First-principles data

compound  space group  system  functional  remark  calculated E_g [eV]  expt.
VP2  C2/m  -1.6% uniaxial strain along [001]  HSE06 hybrid DFT  -  0.0  -
SrCaPt₂Ga  Imm2  (010) in-plane biaxial strain of -1.5%  HSEsol  -  0.0  -
Pb₄MgSe₅  R3̄m  -  HSE06 hybrid DFT  -  0.7  -
LiGaSe2  P-4m2  -  PBE0  -  3.0  LiGaSe2 (Pna21): band gap = 3.65 eV (single crystal, 298 K)
Sr₈RuPt₃  Pm3̄m  -  DFT-LDA  -  0.0  -
Cu₂TaNbO₆  C2/m  -  rMGGAC  -  1.4  -
IrGaS  Pmn2₁  -  DD-PBE0  -  0.9  -
YScGe₂O₇  C2  -  DFT (PBEsol)  -  4.0  -
SnO₂  P1  -  HSE06 hybrid DFT  -  4.1  SnO2 (rutile, P42/mnm): band gap = 3.6 eV (single crystal)
Ti6CoCuRh4  I4/mmm  -  HSE06 hybrid DFT  -  0.0  -
Sr₄CdS₅  I4/mmm  -  r²SCAN+D4  -  2.0  -
GeZr₂C₃  P3m1  -  B3PW91  -  1.7  -
Ba₂GaO₃Br  P4/nmm  with the lattice vectors of Ba₂InO₃Br  GW (G0W0 from PBE)  -  2.6  -
Ba₂YAsO₆  Fm3̄m  -  evGW0@r²SCAN  -  6.2  -
HfSnTe₃S  P1̄  -  rVV10  doubtful: it relaxed to a cell whose proportions differ from the given one's by over 8%  0.0  -
Li₂Na₂SeTe  P4mm  -  PBEsol+SOC  -  1.2  -
InGa₂AlP₄  I4̄  -  evGW@r²SCAN  -  2.5  -
Sn5GeSi4C2  Cm  -2% biaxial strain in the (001) plane  HSE06 hybrid DFT  -  0.0  -
LiVO₃  Cm  -  HSE06 hybrid DFT  -  4.3  LiVO3 (C2/c): band gap = 3.1 eV (powder, 295 K, diffuse reflectance)
MgCdTe2  Cm  -  HSE06 hybrid DFT  -  2.3  -
HfCuZn  Immm  -  HSE06 hybrid DFT  -  0.0  -
ordered Sc₀.₅Al₀.₅N  R3̄m  uniaxial [112̄0] strain of -0.8%  HSE06 hybrid DFT  -  1.9  -
Ru₂NiAl₃  P3̄m1  -  HSE06 hybrid DFT  -  0.0  -
A15 V3Sn  Pm-3n  -  DFT-LDA  -  0.0  band gap = 0 eV (A15, a metal, no gap)
ordered In₀.₅Ga₀.₅N  R3m  -  r²SCAN0  -  2.2  In0.5Ga0.5N (alloy, wurtzite, P63mc): band gap = 1.75 eV (film, 295 K, optical absorption)
ordered AlP₀.₂₅As₀.₇₅  Amm2  pressure: 6 GPa  MGGAC  -  2.0  -
Au₆Cu  P4/mmm  -  HISS+SOC  -  0.0  -
PtLiZn  I4mm  with the lattice vectors of PtAuZn  SCAN  -  0.0  -
Rh2CoSb  I4/mmm  -  TASK  -  0.0  -
LiZrRhSn  F4̄3m  (001) in-plane biaxial strain of -1.5%  TPSSh  -  1.7  -
Pb₆S₂TeSe₃  Amm2  -  evGW0@r²SCAN  -  0.7  -
MgZn₂O₃  Cmc2₁  -  HISS+SOC  -  4.1  MgZn2O3 (alloy, P63mc): band gap = 3.99 eV (film, optical transmission)